formula & symmetry & system & measured & theory & remark & result \\
\hline
AlBAs2 & #115 & - & - & GGA-PBEsol & - & density 4.319 g cm⁻³; mean nearest-neighbour distance 2.216 Å; a-axis lattice constant 3.647 Å; lattice constant c 5.422 Å; average of the 2 shortest interatomic distances from the As site 2.153 Å \\
Li2Pb2S3 & C2/m & - & - & GGA-PBEsol & - & me* 0.25 m_0 \\
KAgMgS2 & #13 & - & - & AM05 & doubtful & hole effective mass mh* harmonically averaged over directions 0.631 m_0 \\
NiC2N2S2 & #2 & - & NiC2N2S2 (C2/m): ordered moment 1.75 μB (for Ni, 1.5 K, neutron powder diffraction) & r2SCAN+rVV10 & - & maximum zone-centre vibrational frequency of the computational cell 2191 cm-1; max. atomic spin moment ms 1.483 μB \\
Zr4Si3Ge5 & #8 & - & - & HISS+SOC & - & V/N 17 Å³ per atom \\
wurtzite GaN & - & - & - & HSE06 hybrid DFT & - & lowest ω_opt(Γ) (< 0 if imaginary) 146.8 cm-1 \\
Pb2SeS & #12 & - & PbS0.5Se0.5 (alloy, Fm-3m): band gap 0.33 eV (300 K) & DD-PBE0 & - & theoretical VBM–CBM gap 0.6 eV \\
ScSb2SeS3Br & Cm & - & - & r2SCAN+D3(BJ)-ATM & - & one-third of the trace of the high-frequency dielectric tensor 8.415; long-wavelength index of refraction (isotropic average) 2.901 \\
Ba2Sr2SbBr5 & #71 & - & - & GGA-PBEsol & - & hole effective mass mh* harmonically averaged over directions 0.545 m_0; G_Hill 11.91 GPa; Young's modulus E in the Hill approximation 30.64 GPa; maximum zone-centre vibrational frequency of the computational cell 142.4 cm-1; ΔE_mix vs. C2/m Sr4SbBr5 and C2/m Ba4SbBr5 -19.38 meV per atom; νH 0.287 \\
CoPt3Si8 & #65 & - & - & r2SCAN meta-GGA & - & V/N 15 Å³ per atom \\
La2Al2TeSe3 & Pm & on the lattice of La2Ga2TeSe3 & - & HSE06 hybrid DFT & - & theoretical minimum direct band gap 1.138 eV \\
Sr3VPO8 & #160 & - & - & GGA-PBEsol & without LO-TO splitting & top zone-centre optical mode 1010 cm-1 \\